DFT results

Task: estimate the GGA-PBEsol result for sinoite (disilicon dinitride oxide) (-1% (100) biaxial strain).
Answer: unit-cell parameter a 8.964 Å, b-axis length 5.466 Å, cell parameter along the c axis 4.819 Å, density ρ 2.818 g cm⁻³, average nearest-neighbor distance ⟨d<sub>NN</sub>⟩ 1.668 Å and minimum first-shell coordination distance d<sub>min</sub> of Si 1.634 Å
When Si2N2O (Cmc21) is measured, a = 8.843, b = 5.473, c = 4.835 Å (on the paper's own axes). When unstrained Si2N2O (sinoite, Cmc21) is measured, the density is 2.84 g/cm³ (calculated density).